Q: What does PBE give for a 2D slab of Sb₃GaSe₄Te₂ (remark: doubtful)?
A: The conduction band minimum below the vacuum level is 4.62 eV.

Q: What does PW91 give for a 2D slab of MoReSe₄ (+1.5% biaxial strain in its plane)?
A: The theoretical VBM–CBM gap is 0.00 eV.

Task: estimate the PBE result for fluorite titania (Fm-3m, cubic).
Answer: E − E_rutile 268.4 meV atom⁻¹

Task: estimate the PBE+D3(BJ) result for W3MoSe8 (Pmm2) (-1.5% uniaxial strain along [010]) (remark: doubtful).
Answer: effective mass of electrons 0.74 mₑ

Task: estimate the r²SCAN result for rhombohedral PbGe₄Se₃Te₂ (R3m, rhombohedral).
Answer: effective mass of electrons 0.23 mₑ

Q: What does GFN1-xTB (tight binding) give for orthorhombic ZrTi₃O₈ (Cmmm, orthorhombic) (+4.5% shear strain between [100] and [010])?
A: The theoretical direct band gap is 1.561 eV.

Q: What does PBEsol+SOC give for gray tin (elemental tin) (-0.75% biaxial strain in the (001) plane)?
A: The theoretical VBM–CBM gap is 0.00 eV.
Experimentally, unstrained Sn (α (gray tin), Fd-3m) has a band gap of 0.0 eV (zero-gap).

Task: estimate the LDA result for tetragonal Sc₂MnFeSi₂ (P-4m2, tetragonal).
Answer: theoretical VBM–CBM gap 0.00 eV

Q: What does PBE give for a 2D slab of platinum ditelluride?
A: The theoretical direct band gap is 1.118 eV.

Q: What does r²SCAN give for cubic ScTaFe₂ (Fm-3m, cubic)?
A: The Hill shear modulus is 103.9 GPa, the VRH Young's modulus is 264.2 GPa, the elastic tensor component C11 is 387.3 GPa, the elastic tensor component C12 is 95.17 GPa, the elastic tensor component C44 is 82.49 GPa and the ν_VRH is 0.271.

Task: estimate the PBEsol result for TiGe2O6 (C2).
Answer: atomic volume 15.2 A^3/atom

Task: estimate the PBE+SOC result for SnS (Fm-3m) (on the lattice of SnSe) (remark: doubtful: the gap is so narrow that the bands may be crossed or inverted).
Answer: theoretical VBM–CBM gap 0.11 eV
Experiment gives unstrained SnS (Pnma) a band gap of 1.06 eV (single crystal, XPS and inverse photoemission).

Task: estimate the PBEsol result for monoclinic CoPtPd₂Si₄ (Pm, monoclinic) (+1% uniaxial strain along [010]).
Answer: atomic volume 13.8 A^3/atom

Task: estimate the r²SCAN+rVV10 result for rhombohedral CdSnS₂ (R3m, rhombohedral) (-1.5% uniaxial strain along [1-100]).
Answer: atomic volume 27.0 A^3/atom

Task: estimate the revPBE+D3(BJ) result for CuAu-ordered GaAlN2 (P-4m2) (-3% uniaxial strain along [001]).
Answer: strain energy per atom 4.798 meV atom⁻¹ and tension-positive uniaxial stress -4.495 GPa

Q: What does RPBE give for cubic copper (Fm-3m, cubic)?
A: The electronic DOS in a window of about ±0.2 eV centered on the Fermi energy is 0.292 states/eV per atom and the average v_F is 10.96 10⁵ m/s.